We ran r2SCAN meta-GGA on Ir3La5Ba (No. 12) and found that its highest magnetic moment on any atom is 0.17 Bohr magnetons, its saturation magnetisation μ_0M_s is 0.00 T, its absolute DOS spin polarization at EF is 0.00 % and its energy change from FM to the most stable non-FM ordering is -5 meV per magnetic atom.
When AgRuCoScSr (No. 6) is calculated with the learned potential PET-OMATPES, at its own relaxed structure and not DFT's, the MLIP-relaxed volume is 21.68 Å3/atom, the formation energy from a machine learning potential at its own optimized geometries is -0.242 eV atom⁻¹ and the MLIP energy above competing phases (MLIP-relaxed structures) is 97 meV atom⁻¹.
We ran r2SCAN meta-GGA on VTi2N3 (No. 71) and found that its magnetization M is 0.0 μB/atom.
When Fe3BO6 (101) (No. 62) is calculated with r2SCAN+U, the surface energy is 1.3 J/m^2.
When Mg2SrO3 (No. 59) is calculated with r2SCAN meta-GGA, the mass per unit volume is 4.03 g cm⁻³, the formation energy with respect to competing phases is 69 meV atom⁻¹ and the atomisation energy per atom is 5.19 eV atom⁻¹.
When Mn2CaF6 (No. 60) is calculated with r2SCAN+U, the mean atomic volume is 13 Å3/atom.
When Ga2La3P (No. 65) is calculated with SCAN, the mass per unit volume is 5.69 g cm⁻³ and the density of states at the Fermi level is 0.73 per eV per atom.
When Sr2RuO5 (P21/c) is calculated with HSE06 hybrid DFT, the magnetization M is 0.0 μB/atom.
When GaInMn6Zr2Hf2 (No. 166) is calculated with r2SCAN meta-GGA, the bulk modulus B0 is 93 GPa.
When AlK3Sb2 (No. 72) is calculated with r2SCAN+rVV10, the mean atomic volume is 37 Å3/atom.
When Cd4CuO5 (No. 87) is calculated with r2SCAN+U, the bulk modulus B0 is 150 GPa.
In experiments on CsH (Fm-3m), the volume is 32.40 Å³/atom (diffraction) and the bulk modulus is 8 GPa (powder, high-pressure X-ray diffraction). When rock-salt cesium hydride is calculated with AFQMC on the volume (with the RPA's size correction and r2SCAN+rVV10's curve), the equilibrium volume V0 from auxiliary-field QMC is 31.30 Å3/atom and the bulk modulus from auxiliary-field quantum Monte Carlo is 11 GPa.
We ran r2SCAN+rVV10 on Sn2In2O5 (No. 11) and found that its mean atomic volume is 16 Å3/atom.
When Sc2V6Ru16ZnGe3Sb4 (R-3m) is calculated with r2SCAN meta-GGA, the E_form is -0.4 eV atom⁻¹.
When In6Tl4HgCs8 (No. 148) (NSP calculation) is calculated with r2SCAN+rVV10, the shear modulus is 7 GPa and the Young's modulus E is 17.5 GPa.
When the (110) surface of Bi3CuO6 (P2/m) is calculated with r2SCAN+U+rVV10, the surface energy is 0.6 J/m^2.
We ran r2SCAN meta-GGA on WFrCl7 (No. 4) and found that its magnetization M is 0.0 μB/atom.
When BrF (bromine monofluoride) (No. 36) is calculated with r2SCAN+rVV10, the bulk modulus B0 is 11 GPa.
When ZnB4Sb3 (No. 2) is calculated with r2SCAN+rVV10, the magnetization M is 0.0 μB/atom.
We ran DD-r2SCANH with spin-orbit coupling on Bi2O3 (bismuth oxide) (No. 186) and found that its DD-r2SCANH minimum direct gap minus fundamental gap is 0.21 eV.
We ran r2SCAN meta-GGA on BeCoW (123) (No. 74) and found that its surface energy is 3.4 J/m^2.
When InSc3Se6 (No. 33) is calculated with r2SCAN+rVV10, the mean atomic volume is 25 Å3/atom.
When Y2Ge (No. 74) is calculated with r2SCAN meta-GGA (remark: the magnetic order is undecided), the magnetization M is 0.0 μB/atom.
We ran r2SCAN+rVV10 on MoWO5 (No. 122) and found that its E_form is -2.1 eV atom⁻¹.